ordered In0.5Al0.5N (space group No. 156) was studied in WC, where its theoretical electronic band gap equals 0.00 eV. As measured, In0.5Al0.5N (alloy, wurtzite, P63mc) has an optical gap of 2.56 eV (film, sputtered on sapphire, degenerate n-type 10^20-10^21 cm-3, Burstein-Moss shifted). ordered In0.5Ga0.5P (space group No. 156) (biaxially strained by -0.8% in the (0001) plane) was studied in PBEsol, where its cell volume per atom equals 22.4 A^3/atom. Within LDA, Pb2LaNbO6 (space group No. 25) is found to have a cell volume per atom of 16.5 A^3/atom. NbSnS2Se2 (space group P2/m) (-2.4% biaxial strain in the (100) plane, other dimensions held) was studied in PBE+D3(BJ) (remark: doubtful), where its energy difference ΔE with respect to the unstrained lattice equals 12.41 meV per atom. Within SevenNet-0 (machine-learned potential), lanthanum orthoniobate (LaNbO4) (space group No. 65) is found to have a cell volume per atom of 15.3 A^3/atom. Measurements on LaNbO4 (C2/c) find a volume of 13.95 Å³/atom (diffraction). Within PBE+D3(BJ), ordered InSe0.75S0.25 (space group No. 8) is found to have a hole conductivity effective mass (directional harmonic mean) of 0.132 m0. Within PBEsol, InGa2Al2Sb5 (space group No. 160) is found to have a ΔHf of -0.09 eV per atom. Within LDA, NbReSi (space group No. 189) is found to have a density of states N(E) averaged over approximately EF ± 0.2 eV of 0.698 states/eV per atom. Within r2SCAN, Pt2Al3 (space group No. 164) (10 GPa) is found to have a theoretical electronic band gap of 0.00 eV. Within PET-OMat-S (machine-learned potential), PdAu2In3 (space group No. 160) is found to have a minimum optical phonon frequency ω_min at the Γ point (imaginary modes negative) of 22.83 cm⁻¹. WRuN (space group No. 129) (+2.4% strain along the [100] axis, no transverse cell relaxation) was studied in r2SCAN, where its average nearest-neighbor distance ⟨dNN⟩ equals 2.320 Å, its min. N–1NN distance equals 2.134 Å and its maximum distance from N to its first-shell neighbors equals 2.230 Å. A sheet of WMoO6 (+3% biaxial strain in its plane) was studied in LAK (remark: doubtful), where its CBM depth below vacuum equals 7.80 eV. Mn2CO (space group No. 187) was studied in WC (remark: doubtful), where its density of states N(E) averaged over approximately EF ± 0.2 eV equals 0.261 states/eV per atom and its spin polarisation of the electronic states near the Fermi level equals -51.51 %. Within PET-MAD-S 1.6 (machine-learned potential), Si2GeSn (space group R3m) (+1% uniaxial strain along [0001]) is found to have a cell volume per atom of 24.3 A^3/atom. Within RPBE, zinc-blende copper monochloride (uniaxial strain ∥ [001]: +1%) is found to have a cell volume per atom of 21.5 A^3/atom. In the lab, unstrained CuCl (F-43m) shows a volume of 19.90 Å³/atom (diffraction). h-tungstic oxide (space group No. 191) was studied in PBE, where its compression modulus equals 181 GPa. Experiment gives WO3 (P21/c) a bulk modulus of 27 GPa. Within PBEsol, a sheet of tungsten(IV) selenide (WSe2) is found to have a theoretical minimum direct band gap of 1.690 eV. Within PBE, dirubidium telluride (Rb2Te) (space group No. 194) (1.5 GPa) is found to have an electron band mass of 0.24 m0. Within PBE, Sr2RuNbO6 (space group No. 123) is found to have a density of states N(E) averaged over approximately EF ± 0.2 eV of 0.256 states/eV per atom, a spin polarisation of the electronic states near the Fermi level of -43.28 % and a largest local spin magnetic moment μ_spin of 0.852 Bohr magnetons. Within GFN1-xTB (tight binding), 3C-carborundum (space group No. 216) (biaxially strained by +0.5% in the (001) plane) is found to have a theoretical minimum direct band gap of 3.820 eV. When unstrained SiC (3C, F-43m) is measured, the smallest direct gap is 6.0 eV (298 K). Within r2SCAN, rock-salt InAs (space group Fm-3m) is found to have a compression modulus of 72 GPa. Experimentally, it has a bulk modulus of 40.6 GPa (rock-salt, high-pressure phase, extrapolated to zero pressure, EDXD). Ta3W2Pt5 (space group No. 123) was studied in PBEsol, where its theoretical electronic band gap equals 0.00 eV. Within TPSS, Ru5Ni (space group No. 187) is found to have a theoretical electronic band gap of 0.00 eV. Within PBE+D3(BJ), CuIn2 (space group No. 164) (2 GPa) is found to have a cell volume per atom of 19.9 A^3/atom. MoRu (space group No. 187) was studied in rSCAN (remark: doubtful: it includes the strain energy of another functional's geometry), where its ΔE relative to P-3m1 equals -51.97 meV per atom. Within HSE06@PBE, boron nitride (BN) (space group No. 187) (biaxially strained by +4.5% in the (0001) plane) is found to have a theoretical minimum direct band gap of 5.484 eV. Experimentally, BN (hexagonal (h-BN), P63/mmc) has a smallest direct gap of 6.45 eV (film, doped, 300 K, photocurrent excitation spectroscopy). SrCu2O3 (space group Cmmm) (-3% biaxial strain in the (001) plane, other dimensions held) was studied in RPBE, where its theoretical electronic band gap equals 0.00 eV. Within PBEsol, KGeI3 (space group R3m) is found to have a hole conductivity effective mass (directional harmonic mean) of 0.057 m0. ordered Hf0.25Ti0.75Si (space group No. 11) (P21/m-ordered, unlike-pair fraction 30%) was studied in r2SCAN, where its density of states N(E) averaged over approximately EF ± 0.4 eV equals 0.353 states/eV per atom. ordered InCl0.5I0.5 (space group No. 38) (biaxially strained by +1.2% in the (001) plane) was studied in LDA, where its theoretical minimum direct band gap equals 0.977 eV. Within PBE, Na2SnSe3 (space group P-1) (remark: doubtful) is found to have a hole conductivity effective mass (directional harmonic mean) of 2.499 m0. Within PET-MAD-S 1.6+D3(BJ) (machine-learned potential), In3GaSe3S (space group P3m1) is found to have a cell volume per atom of 27.3 A^3/atom.